SnBi₄ [I4/mmm, no. 139]
functional: PET-OMAD-S (machine-learned potential)
atomic volume: 29.3 Å³/atom

WMoSe3Te [P3m1], -1.6% uniaxial strain along [0001]
functional: PET-OMAD-S+D3(BJ) (machine-learned potential)
total energy per atom referenced to zero strain: 1.376 meV atom⁻¹
axial stress under uniaxial loading (tensile positive): -1.508 GPa

calcite-type manganese carbonate
functional: LAK
largest atomic spin magnetic moment: 4.577 μ_B
lab value: ordered moment = 5 μB (calcite, for Mn)

PdRuSi₂ [P2₁, no. 4]
functional: PBEsol
atomic volume: 13.1 Å³/atom

Ga₂PAs [F4̄3m, no. 216]
functional: revPBE+D3
E_f: -0.40 eV atom⁻¹

NiFeVSi [I4̄m2, no. 119], at a pressure of 12 GPa
functional: PBE
unit-cell edge length a: 4.018 Å
unit-cell parameter c: 5.412 Å
theoretical density: 7.359 g/cm3
mean NN distance: 2.422 Å
shortest V–neighbor distance in the first coordination shell: 2.422 Å
distance from vanadium to the furthest atom in its first coordination sphere: 2.841 Å

Co₅Y [P6/mmm, no. 191], biaxially strained by -1.5% in the (0001) plane
functional: r2SCAN
magnetic moment: 1.30 μ_B/atom
lab value: unstrained Co5Y (P6/mmm): saturation moment per atom = 1.333 μB (4 K, saturation magnetisation)

SnHfSi₂O₈ [I4̄m2, no. 119], biaxially strained by +3% in the (110) plane
functional: MACE-MPA-0 (machine-learned potential)
atomic volume: 11.3 Å³/atom

LiMn2S4 [Fd-3m]
functional: PBE
remark: doubtful
DOS near EF (about ±0.4 eV): 0.477 states/eV per atom
spin polarisation near the Fermi level: -74.57 %

yttrium scandate [I4/mcm, no. 140]
functional: PBEsol
remark: doubtful: it includes the strain energy of another functional's geometry
E_f: -3.58 eV atom⁻¹

ZnLi [Pm-3m]
functional: LDA
DOS near EF (about ±0.2 eV): 0.312 states/eV per atom
Fermi velocity averaged over the Fermi surface: 10.46 10⁵ m/s

CuCo₃ [I4/mmm, no. 139], +1.6% biaxial strain in (110), no Poisson relaxation
functional: PBEsol
remark: doubtful
total energy per atom referenced to zero strain: 7.493 meV atom⁻¹

Nb3MoS5Se3 [Cm]
functional: r2SCAN
remark: doubtful: it includes the strain energy of another functional's geometry
E_f: -1.00 eV atom⁻¹

GaInPSb [P3m1, no. 156], lattice fixed to that of InGaAsSb
functional: PBEsol+D3(BJ)
DOS near EF (about ±0.2 eV): 0.145 states/eV per atom

cubic double perovskite BYNO, biaxially strained by -2% in the (111) plane
functional: PBEsol
total energy per atom referenced to zero strain: 9.813 meV atom⁻¹
average in-plane normal stress (+ tensile, − compressive): -5.143 GPa

GeSi₅N₈ [I4̄, no. 82]
functional: PET-OMat-S (machine-learned potential)
remark: without LO-TO splitting
highest optical phonon frequency at Γ: 921 cm⁻¹